rhombohedral zinc silicon nitride (ZnSiN₂) in R3m, +0.8% biaxial strain in the (0001) plane by PET-MAD-S 1.6+D3(BJ) (machine-learned potential) (remark: without LO-TO splitting) => highest optical phonon frequency at Γ 1020 cm⁻¹
hexagonal ScNbN₂Br₂ in P6̄m2 by rev-vdW-DF2 (remark: without LO-TO splitting) => highest optical phonon frequency at Γ 714 cm⁻¹
tetragonal TiMoN₂ in P4/mmm by RPBE (remark: without LO-TO splitting) => highest optical phonon frequency at Γ 490 cm⁻¹
tetragonal Li₂PdI₆ in I4/mmm by MACE-MPA-0 (machine-learned potential) (remark: doubtful: it relaxed to a cell whose proportions differ from the given one's by over 8%; without LO-TO splitting) => highest optical phonon frequency at Γ 190 cm⁻¹
trigonal hafnium(IV) telluride (HfTe₂) in P3̄m1, -1.5% uniaxial strain along [1-100] by PBE+D3(BJ) (remark: without LO-TO splitting) => highest optical phonon frequency at Γ 187 cm⁻¹
orthorhombic disilver sulfide (Ag₂S) in Cmcm, +2.4% biaxial strain in the (100) plane, other dimensions held by DFT (PBEsol) (remark: without LO-TO splitting) => highest optical phonon frequency at Γ 309 cm⁻¹
Zr2HfO6 in P-3m1 by MACE-MPA-0 (machine-learned potential) (remark: without LO-TO splitting) => highest optical phonon frequency at Γ 630 cm⁻¹
CdHg3Zn2O6 in P3m1 by SevenNet-l3i5 (machine-learned potential) (remark: without LO-TO splitting) => highest optical phonon frequency at Γ 511 cm⁻¹
tellurium-I, -0.75% biaxial strain in the (11-20) plane by DFT-LDA (remark: without LO-TO splitting) => highest optical phonon frequency at Γ 126 cm⁻¹; vs experiment: unstrained Te (P3221): highest zone-centre phonon = 142 cm⁻¹ (Raman)
2H-aluminium nitride by PET-OMat-S (machine-learned potential) (remark: without LO-TO splitting) => highest optical phonon frequency at Γ 704 cm⁻¹; vs experiment: AlN (F-43m): highest zone-centre phonon = 646 cm⁻¹ (film, infrared spectroscopic ellipsometry)
orthorhombic Ga₃NSb₂ in Imm2 by DFT (PBE) (remark: without LO-TO splitting) => highest optical phonon frequency at Γ 548 cm⁻¹
rhombohedral KNbS₃ in R3m by DFT (PBE) (remark: without LO-TO splitting) => highest optical phonon frequency at Γ 385 cm⁻¹
trigonal Sn₃STe₂ in P3̄m1, +1% uniaxial strain along [0001] by DFT (PBE) (remark: without LO-TO splitting) => highest optical phonon frequency at Γ 171 cm⁻¹
ZrGeSi2O8 in C2 by rigid-ion Morse (force field) (remark: without LO-TO splitting) => highest optical phonon frequency at Γ 1051 cm⁻¹
tetragonal BaSrZrSnO₆ in I4̄ by DFT (PBE) (remark: without LO-TO splitting) => highest optical phonon frequency at Γ 739 cm⁻¹
GePtF6 in R-3m by SevenNet-0 (machine-learned potential) (remark: without LO-TO splitting) => highest optical phonon frequency at Γ 592 cm⁻¹
cubic ordered GeTe₀.₇₅Se₀.₂₅ in Pm3̄m by SevenNet-0 (machine-learned potential) (remark: without LO-TO splitting) => highest optical phonon frequency at Γ 83 cm⁻¹
tetragonal Cu₂SiPAs in P4mm by PET-OMat-S (machine-learned potential) (remark: without LO-TO splitting) => highest optical phonon frequency at Γ 230 cm⁻¹
orthorhombic InAl₃Sb₂As₂ in Amm2 by r²SCAN+D3(BJ) (remark: without LO-TO splitting) => highest optical phonon frequency at Γ 351 cm⁻¹
orthorhombic AlInNSb in Pmm2 by DFT (PBEsol) (remark: without LO-TO splitting) => highest optical phonon frequency at Γ 726 cm⁻¹
LuNaSSe in I41md by PET-MAD-S 1.6 (machine-learned potential) (remark: without LO-TO splitting) => highest optical phonon frequency at Γ 265 cm⁻¹
orthorhombic TiTaAl₄ in F222 by EAM (force field) (remark: without LO-TO splitting) => highest optical phonon frequency at Γ 294 cm⁻¹
Cd₂ZnCl₆, freestanding sheet, +1.2% biaxial strain in its plane by SevenNet-0 (machine-learned potential) (remark: without LO-TO splitting) => highest optical phonon frequency at Γ 203 cm⁻¹
rhombohedral ordered Ge₀.₇₅Si₀.₂₅ in R3m by DFT-LDA (remark: without LO-TO splitting) => highest optical phonon frequency at Γ 401 cm⁻¹
rhombohedral Y₂Sc₃N₅ in R3̄m by SevenNet-l3i5 (machine-learned potential) (remark: without LO-TO splitting) => highest optical phonon frequency at Γ 609 cm⁻¹
alpha-titanium by EAM (force field) (remark: without LO-TO splitting) => highest optical phonon frequency at Γ 289 cm⁻¹
rutile SnO2 in P42/mnm, +1% uniaxial strain along [001] by DFT (PBEsol) (remark: without LO-TO splitting) => highest optical phonon frequency at Γ 731 cm⁻¹; vs experiment: unstrained SnO2 (rutile, P42/mnm): highest zone-centre phonon = 776 cm⁻¹ (B2g Raman)
trigonal Ga₄TeSe₂S in P3m1 by r²SCAN+D4 (remark: without LO-TO splitting) => highest optical phonon frequency at Γ 319 cm⁻¹
cubic Sr₂HfSnO₆ in Fm3̄m, at 2 GPa by MACE-MPA-0 (machine-learned potential) (remark: without LO-TO splitting) => highest optical phonon frequency at Γ 808 cm⁻¹
InBN2 in P-4m2 by SCAN (remark: without LO-TO splitting) => highest optical phonon frequency at Γ 893 cm⁻¹
Sn2GeGa in Cm by PET-MAD-S 1.6 (machine-learned potential) (remark: without LO-TO splitting) => highest optical phonon frequency at Γ 166 cm⁻¹
tetragonal Sr₂SbTaO₆ in I4/m by DFT (PBE) (remark: without LO-TO splitting) => highest optical phonon frequency at Γ 737 cm⁻¹